Simulation summary

Formula	Space group	System	Method	Remark	Result	expt.
V$_{2}$Cs$_{4}$S$_{5}$	Cm, No. 8	(010) biaxial strain, ε = -1.6%	PET-OMat-S (machine-learned potential)	-	volume 42.6 Å³/atom	-
Mn2AuZn	P4/mmm	+2.25% uniaxial strain along [110], other dimensions held	WC	not the ground state	N(E) within ~0.2 eV of E$_{F}$ 0.559 states/eV per atom; mean carrier speed at the Fermi energy 4.837 10⁵ m/s; spin polarization near the Fermi level -41.56 %; largest single-site spin moment (m$_{max}$) 3.800 μ_B	-
cubic TiBaO$_{3}$	-	(001) biaxial strain, ε = +3%	DFT (PBE)	-	crystallographic density D$_{x}$ 5.731 g cm⁻³; average nearest-neighbour interatomic distance 2.188 Å; shortest bond length from Ba to its first coordination sphere 2.858 Å; longest Ba bond length in the first coordination shell 2.928 Å; (001) out-of-plane strain -1.986 %	unstrained TiBaO3 (cubic, Pm-3m): density = 6.017 g/cm³ (above 393 K)
MnCoPtPd	Pmm2	-1.5% uniaxial strain along [100]	DFT (PBE)	-	unit-cell parameter a 2.709 Å; unit cell dimension b 3.732 Å; unit-cell parameter c 5.481 Å; crystallographic density D$_{x}$ 12.45 g cm⁻³; average nearest-neighbour interatomic distance 2.670 Å; shortest bond length from Mn to its first coordination sphere 2.691 Å	-
ordered Cd$_{0.25}$Zn$_{0.75}$Se	P$\bar{4}$3m, No. 215	cell parameters taken from CdZn$_{3}$S$_{4}$	HSE06@PBE	-	computed minimum direct energy gap 2.659 eV	Cd0.25Zn0.75Se (alloy, F-43m): band gap = 2.46 eV (film, 15 K, photoluminescence)
LiCaAs	P$\bar{6}$2m, No. 189	-	DFT (PBE)	-	elastic stiffness coefficient c$_{13}$ 23.29 GPa; elastic stiffness coefficient c$_{33}$ 107.3 GPa; elastic stiffness coefficient c$_{44}$ 42.25 GPa	-
TaS$_{2}$	-	freestanding sheet	PET-OMAD-S (machine-learned potential)	-	in-plane ⟨Y$_{2D}$⟩ 91.61 N/m	-
Al$_{5}$CuNi$_{3}$Ru	P4mm, No. 99	[100], [001] shear strain component = +1.2%	DFT (PBEsol)	-	N(E) within ~0.2 eV of E$_{F}$ 0.329 states/eV per atom; E$_{strained}$ − E$_{unstrained}$ 0.594 meV/atom; shearing stress 1.323 GPa	-
face-centered cubic Ir	-	-	GFN1-xTB (tight binding)	-	arithmetic mean of the Voigt and Reuss shear moduli 107.4 GPa; Young's modulus E in the Hill approximation 276.0 GPa; elastic stiffness coefficient c$_{11}$ 351.4 GPa; elastic stiffness coefficient c$_{12}$ 144.6 GPa; elastic stiffness coefficient c$_{44}$ 110.2 GPa	shear modulus = 209 GPa (fcc), Young's modulus = 528 GPa, C11 = 580 GPa (single crystal, 300 K), C12 = 242 GPa (single crystal, 300 K), C44 = 270 GPa (0 K)
HfSnGeSiO8	Pmmm	-	DFT (PBEsol)	-	unit-cell parameter a 3.001 Å; unit cell dimension b 6.512 Å; unit-cell parameter c 6.564 Å; crystallographic density D$_{x}$ 6.807 g cm⁻³; average nearest-neighbour interatomic distance 1.928 Å	-
CrWO$_{6}$	Cmm2, No. 35	-	DFT (PBE)	doubtful	electron band mass 1.02 m_e	-
Zr$_{2}$Pb$_{4}$Sb$_{2}$O$_{13}$	Imm2, No. 44	external pressure of 6 GPa	r2SCAN meta-GGA	-	unit-cell parameter a 7.458 Å; unit cell dimension b 7.468 Å; unit-cell parameter c 10.56 Å; crystallographic density D$_{x}$ 8.258 g cm⁻³; average nearest-neighbour interatomic distance 2.060 Å; shortest bond length from Zr to its first coordination sphere 2.044 Å	-
GaFeMn$_{2}$O$_{5}$	P6$_{3}$/mmc, No. 194	-	PBE+U	-	net magnetic moment μ 0.00 μ_B/atom	-
TaTiC	P3m1, No. 156	-	WC	-	formation enthalpy -0.64 eV atom⁻¹	-
CsAsF$_{6}$	R$\bar{3}$, No. 148	cell parameters taken from CsSbF$_{6}$	DFT-LDA	-	computed E$_{gap}$ 5.46 eV	-
ScGe$_{2}$SbTe$_{5}$	P3m1, No. 156	(0001) biaxial strain, ε = +1.5%	rev-vdW-DF2	-	unit-cell parameter a 4.277 Å; unit-cell parameter c 16.87 Å; crystallographic density D$_{x}$ 5.902 g cm⁻³; average nearest-neighbour interatomic distance 2.946 Å; shortest bond length from Te to its first coordination sphere 2.899 Å; longest Te bond length in the first coordination shell 3.273 Å	-
zinc blende ZnSe	F$\bar{4}$3m, No. 216	[110] axis strained by +2.4%, remaining dimensions unchanged	DFT (PBEsol)	-	electron band mass 0.09 m_e	unstrained ZnSe (F-43m): electron mass = 0.13 m_e
6H-SiC	P6$_{3}$mc, No. 186	(0001) biaxial strain, ε = +1.5%	WC	-	m$_{h}$* (harmonic average over directions) 0.507 m_e	SiC (6H, P63mc): hole mass = 1 m_e (p-type, Hall measurements)
AlIn$_{3}$NSb$_{3}$	Pmm2, No. 25	(001) biaxial strain, ε = +0.5%	PBE+D3(BJ)	-	volume 28.1 Å³/atom	-
Cu2CdTiS4	I-42m	-0.75% biaxial strain in the (110) plane	PET-MAD-S 1.6 (machine-learned potential)	without LO-TO splitting	highest-frequency Γ mode without LO–TO splitting 401 cm-1	-
ordered PtS$_{0.5}$Se$_{1.5}$	P$\bar{1}$, No. 2	-	PBE+D3(BJ)	-	N(E) within ~0.4 eV of E$_{F}$ 0.231 states/eV per atom; configurational energy (Pm ordering taken as zero) 0.264 meV/atom	-
NbVO$_{4}$	Cmmm, No. 65	(010) biaxial strain, ε = -1%	DFT (PBEsol)	-	unit-cell parameter a 6.503 Å; unit cell dimension b 6.692 Å; unit-cell parameter c 2.925 Å; crystallographic density D$_{x}$ 5.424 g cm⁻³; average nearest-neighbour interatomic distance 1.957 Å; shortest bond length from O to its first coordination sphere 1.940 Å	-
Al$_{2}$InAs$_{3}$	P3m1, No. 156	under uniaxial strain of +2.4% in the [0001] direction	r2SCAN meta-GGA	-	computed minimum direct energy gap 1.139 eV	-
Nb	Im$\bar{3}$m, No. 229	-	DFT (PBE)	-	elastic stiffness coefficient c$_{44}$ 19.82 GPa; Poisson's ratio (Voigt–Reuss–Hill average) 0.414; polycrystalline longitudinal sound velocity 5.009 km s⁻¹; polycrystalline transverse sound velocity 1.922 km s⁻¹; Debye temperature from elastic wave velocities 247.3 K	C44 = 28.73 GPa (bcc, single crystal, 300 K, adiabatic), Poisson's ratio = 0.397 (293 K, isotropic aggregate), longitudinal speed of sound = 5068 m/s (293 K), transverse speed of sound = 2.11 km/s (ultrasonic), Debye temperature = 275 K (bcc, 298 K)
ordered WS$_{1.25}$Se$_{0.75}$	Pm, No. 6	(001) biaxial strain, ε = +0.5%	PBE+D3(BJ)	-	unit-cell parameter a 5.567 Å; unit cell dimension b 3.215 Å; unit-cell parameter c 12.38 Å; crystallographic density D$_{x}$ 8.486 g cm⁻³; average nearest-neighbour interatomic distance 2.442 Å; shortest bond length from Se to its first coordination sphere 2.525 Å	-
TaAlO$_{4}$	Cmc2$_{1}$, No. 36	cell parameters taken from ScTaO$_{4}$	mBJ	-	computed minimum direct energy gap 4.660 eV	-
PtS$_{2}$	P$\bar{3}$m1, No. 164	(0001) biaxial strain, ε = -1%	r²SCAN+rVV10	doubtful: it relaxed to a cell whose proportions differ from the given one's by over 8%	lowest zone-center optical phonon frequency (negative if imaginary) 305.6 cm-1	-
rutile GeO$_{2}$	P4$_{2}$/mnm, No. 136	(001) biaxial strain, ε = +2.4%	rigid-ion Morse (force field)	without LO-TO splitting	highest-frequency Γ mode without LO–TO splitting 930 cm-1	unstrained GeO2 (rutile, P42/mnm): highest zone-centre phonon = 870 cm⁻¹ (B2g Raman)
TaAg$_{3}$Se$_{2}$Te$_{2}$	Cmm2, No. 35	-	PET-OMat-S (machine-learned potential)	without LO-TO splitting	highest-frequency Γ mode without LO–TO splitting 242 cm-1	-
Ag5CdSn2	Pmm2	-1% uniaxial strain along [100]	DFT (PBEsol)	-	N(E) within ~0.2 eV of E$_{F}$ 0.245 states/eV per atom; E$_{strained}$ − E$_{unstrained}$ 0.386 meV/atom; longitudinal stress in uniaxial tension (+) or compression (−) -0.699 GPa	-
ordered Cd$_{0.25}$Zn$_{0.75}$S$_{0.75}$Se$_{0.25}$	P3m1, No. 156	-	PBE+D3(BJ)	-	m$_{h}$* (harmonic average over directions) 0.347 m_e	-
CrLuO$_{3}$	Pnma, No. 62	-	RPBE+U	not the ground state	computed E$_{gap}$ 2.54 eV	-